compound & symmetry & measured & functional & V/N [Å^3/atom] \\
\hline
ZrO2 & P-421m & ZrO2 (P21/c): volume = 11.74 Å³/atom (diffraction) & r²SCAN & 11 \\
B6O & R-3m & volume = 7.34 Å³/atom (diffraction) & r²SCAN & 7 \\
LaFrO₂ & I-42d & - & r²SCAN & 27 \\
Pd₂Tc₂Li & R-3m & - & r²SCAN & 14 \\
Cs2AgSnBr4Cl2 & I4/mmm & - & r²SCAN & 33 \\
SnNa₂As₂ & P-4m2 & - & r2SCAN+rVV10 & 25 \\
Rh₂HfLi & Fm-3m & - & r²SCAN & 15 \\
CsTl₇Te₄O₁₂ & Pc & - & r2SCAN+rVV10 & 20 \\
ZnLi₂Se₂ & P3m1 & - & r²SCAN & 19 \\
Cs2Na2HgSe2 & P3m1 & - & r²SCAN & 40 \\
ThOS & P4/nmm & volume = 17.66 Å³/atom (diffraction) & HSE & 18 \\
OsCsO₃N & C2/m & OsCsO3N (Pnma): volume = 20.53 Å³/atom (diffraction) & GGA-PBE & 23 \\
Al₂MgGe₂ & P-3m1 & - & r²SCAN & 20 \\
LiSn & Imma & LiSn (P2/m): volume = 20.53 Å³/atom (diffraction) & r²SCAN & 21 \\
SnZrCs₂Te₄ & C2/c & - & r2SCAN+rVV10 & 41 \\
CoScSb & Pnma & - & r²SCAN & 18 \\